First-principles data

Formula  Space group  Case  expt.  Functional  Remark  Result
InGaAl2N4  P3m1  +1% biaxial strain in the (0001) plane  -  PBE  -  electron band mass 0.18 mₑ
InGa2P3  Imm2, no. 44  +1% biaxial strain parallel to (001)  -  PBEsol  -  strain energy 1.510 meV per atom; mean biaxial stress (tension positive) 1.165 GPa
CdBiO2Cl  P2_1/m, no. 11  +1% strain applied along the [001] axis  unstrained CdBiO2Cl (P21/m): volume 18.65 Å³/atom (293 K, diffraction)  PBE+D3(BJ)  -  V/N 19 Å³ per atom
Ge2SiN4  P21/m  -  -  HSE06@PBE  -  calculated minimum vertical band gap 4.686 eV
ordered WS1.5Se0.5  -  two-dimensional structure, uniaxial ΔL/L_0 = -0.5% along the in-plane direction orthogonal to a shortest lattice vector  -  HSE06  doubtful  electron affinity χ 3.2 eV
C  -  two-dimensional structure, uniaxial ΔL/L_0 = -2% along the in-plane direction orthogonal to a shortest lattice vector  -  PBE  -  strain energy 11.71 meV per atom; in-plane uniaxial stress (+ tensile, − compressive) -7.117 N/m
Pb2LaTaO6  Pmm2, no. 25  at p = 1.5 GPa  -  MACE-MPA-0 (machine-learned potential)  -  V/N 17 Å³ per atom
AuCuI2  P3m1  -  -  PET-OMat-S (machine-learned potential)  -  second-order elastic constant C44 11.25 GPa
A-type Y2O3  P-3m1, no. 164  -  Y2O3 (Ia-3): band gap 5.6 eV (approximate value)  GW (G0W0 from PBE)  -  calculated bandgap 5.7 eV
ordered W0.5Mo0.5Te2  P-6m2, no. 187  -  -  HSE06@PBE  -  calculated bandgap 1.1 eV
Ti2TaNbCo8  R3m, no. 160  +4.5% [11-20] uniaxial strain, lateral dimensions fixed  -  PBEsol  -  mean NN distance 2.445 Å; shortest Co–X distance (X in the first shell) 2.324 Å; longest Co bond length in the first coordination shell 2.915 Å
La2ScRuO6  P4/mmm, no. 123  -  -  PBEsol  -  lattice constant a 3.966 Å; length of lattice vector c 7.964 Å; ρ 6.889 g/cm^3; mean NN distance 2.139 Å; shortest Ru–X distance (X in the first shell) 1.964 Å; longest Ru bond length in the first coordination shell 1.983 Å
4H-Ag  P6_3/mmc, no. 194  +1.5% strain applied along the [1-100] axis  -  r²SCAN  -  electronic DOS in a window of about ±0.2 eV centered on the Fermi energy 0.259 states/eV per atom; average v_F 14.27 10⁵ m/s
SnPtS4  P2/m, no. 10  -1% biaxial strain parallel to (001)  -  PBE+D3(BJ)  -  longest S bond length in the first coordination shell 2.573 Å; strain perpendicular to the (001) plane 0.440 %
TiTaSi4  F222, no. 22  +3% strain applied along the [100] axis  -  r²SCAN  -  lattice constant a 4.931 Å; b-axis length 8.290 Å; length of lattice vector c 8.529 Å; ρ 6.500 g/cm^3; mean NN distance 2.541 Å; shortest Ta–X distance (X in the first shell) 2.588 Å
stibiocolumbite (SbNbO4)  -  +0.5% biaxial strain parallel to (001)  unstrained SbNbO4 (Pna21): volume 13.47 Å³/atom (diffraction)  MACE-MPA-0 (machine-learned potential)  -  V/N 15 Å³ per atom
TiNbSi2  Immm, no. 71  +0.5% biaxial strain parallel to (001)  -  PBEsol  -  longest Si bond length in the first coordination shell 2.944 Å; strain perpendicular to the (001) plane -0.503 %
LaLuO3  P3m1, no. 156  -  LaLuO3 (perovskite, Pnma): static permittivity 22 (single crystal)  PBE  -  static dielectric constant κ 24
ZrSi5N8  Pm, no. 6  -  -  GFN1-xTB (tight binding)  -  direction-averaged hole mass m_h (harmonic mean) 2.100 mₑ; Voigt–Reuss–Hill shear modulus 52.41 GPa; Hill Young's modulus E_H 141.1 GPa; Poisson's ratio (Voigt–Reuss–Hill average) 0.346; longitudinal wave velocity of the polycrystalline aggregate 8.107 km s⁻¹
MnNi  P-6m2, no. 187  -  MnNi (L1_0, P4/mmm): band gap 0 eV (a metal, no gap)  PBEsol  not the ground state; doubtful  calculated bandgap 0.0 eV
TiVP2S6  -  two-dimensional structure, both in-plane lattice constants changed by -1.6%  -  PBE  doubtful  electronic DOS in a window of about ±0.2 eV centered on the Fermi energy 0.328 states/eV per atom; spin polarization near E_F -99.81 %; maximum local spin moment 1.680 μ_B
Hf3SnO8  Amm2  -  -  PET-OMAD-S (machine-learned potential)  -  V/N 11 Å³ per atom
BiSb5Te6  P3m1, no. 156  -  -  MACE-MPA-0+D3(BJ) (machine-learned potential)  -  formation energy from the elements -0.1 eV per atom
In5AlN6  P3m1  -  -  rSCAN  doubtful: it includes the strain energy of another functional's geometry  formation energy from the elements -0.3 eV per atom
WMoN2  Pmma  +3% uniaxial strain along [010]  -  PBE  -  electronic DOS in a window of about ±0.2 eV centered on the Fermi energy 0.424 states/eV per atom; strain energy 13.11 meV per atom; uniaxial stress (tension positive) 13.66 GPa
Pd  Fm-3m  -  shear modulus 44 GPa (fcc), Young's modulus 117 GPa (fcc), C11 227 GPa (fcc, 300 K), C12 176.1 GPa (0 K, low-temperature limit)  PBEsol  -  electronic DOS in a window of about ±0.2 eV centered on the Fermi energy 2.116 states/eV per atom; average v_F 2.981 10⁵ m/s; Voigt–Reuss–Hill shear modulus 53.82 GPa; Hill Young's modulus E_H 148.5 GPa; second-order elastic constant C11 246.8 GPa; second-order elastic constant C12 184.0 GPa
ScInN2  P4/mmm  +1.5% uniaxial strain along [001], other dimensions held  -  optB88-vdW  -  calculated bandgap 0.2 eV
Sn7ZnO8  Pmm2  -1% biaxial strain in the (001) plane  -  PBE+D3(BJ)  -  direction-averaged hole mass m_h (harmonic mean) 1.809 mₑ; strain energy 1.958 meV per atom; mean biaxial stress (tension positive) -1.630 GPa
MgCoTi2O6  R3, no. 146  +3.6% strain applied along the [1-100] axis  -  HSEsol  -  maximum local spin moment 2.705 μ_B
Ru2CoNiSi8  C2/m, no. 12  +1% biaxial strain parallel to (001)  -  MACE-MPA-0 (machine-learned potential)  -  V/N 14 Å³ per atom
Mg2PBr  R3m, no. 160  lattice fixed to that of Mg2PI  -  PBE+D3(BJ)  -  calculated bandgap 0.5 eV
Sc4Te2Se  R-3m  -3% biaxial strain in the (0001) plane  -  PET-OMAD-S (machine-learned potential)  -  V/N 23 Å³ per atom